Calculated properties

| formula | space group | system | method | remark | result | expt. |
|---|---|---|---|---|---|---|
| SnSe | - | sheet | hybrid DFT (HSE06) | - | E_vac − E_CBM 3.36 eV | - |
| HfNb2VC4 | R3m, no. 160 | +0.5% biaxial strain in the (0001) plane | rev-vdW-DF2 | - | density of states within about 0.2 eV of the Fermi energy 0.423 states/eV per atom; total energy per atom referenced to zero strain 1.028 meV/atom; mean in-plane normal stress in the tension-positive convention 2.795 GPa | - |
| ordered In0.4Al0.6As | R3m, no. 160 | - | DFT-PBEsol | - | hole effective mass (harmonic mean over directions) 0.133 m₀ | - |
| IrCu6Al | R-3m | -3% biaxial strain in the (0001) plane | DFT (r2SCAN) | - | density of states within about 0.2 eV of the Fermi energy 0.474 states/eV per atom; total energy per atom referenced to zero strain 24.99 meV/atom; mean in-plane normal stress in the tension-positive convention -11.04 GPa | - |
| AgCdInSb2 | Cmc21 | +2% biaxial strain in the (001) plane | DFT-PBE | - | longest center-to-vertex distance in the In coordination polyhedron 3.196 Å; strain perpendicular to the (001) plane -2.279 % | - |
| TaNbN2 | C2/m | +3% biaxial strain in the (001) plane, other dimensions held | revPBE | - | density of states within about 0.2 eV of the Fermi energy 0.195 states/eV per atom | - |
| CuMn2BiTe4 | Cm, no. 8 | - | DFT-PBE | - | mean atomic volume 32.9 Å^3/atom | - |
| NbMnCoAl | F-43m, no. 216 | -1.5% biaxial strain in the (001) plane, other dimensions held | DFT-PBEsol | - | average nearest-neighbor distance ⟨dNN⟩ 2.524 Å; shortest Co–neighbor distance in the first coordination shell 2.524 Å; longest center-to-vertex distance in the Co coordination polyhedron 2.524 Å | - |
| wurtzite gallium arsenide | P63mc, no. 186 | +1.5% uniaxial strain along [0001], other dimensions held | GFN1-xTB (tight binding) | without LO-TO splitting | maximum zone-center phonon frequency (no LO-TO splitting) 212 cm⁻¹ | GaAs (P63mc): highest zone-centre phonon 267 cm⁻¹ (nanostructure, Raman scattering at room temperature) |
| fcc indium | - | - | DFT-PBEsol | - | mean atomic volume 25.5 Å^3/atom | In (I4/mmm): volume 26.02 Å³/atom (diffraction) |
| ZnHg5Te6 | P31m, no. 157 | - | Stillinger-Weber (force field) | - | VRH shear modulus G 15.33 GPa; modulus of elasticity (Hill average) 41.20 GPa; C11 65.69 GPa; C12 34.74 GPa; C13 31.56 GPa; C33 68.37 GPa | - |
| AgAl3 | P4/mmm | -3% biaxial strain in the (001) plane, other dimensions held | DFT-PBEsol | - | total energy per atom referenced to zero strain 22.38 meV/atom; mean in-plane normal stress in the tension-positive convention -8.053 GPa | - |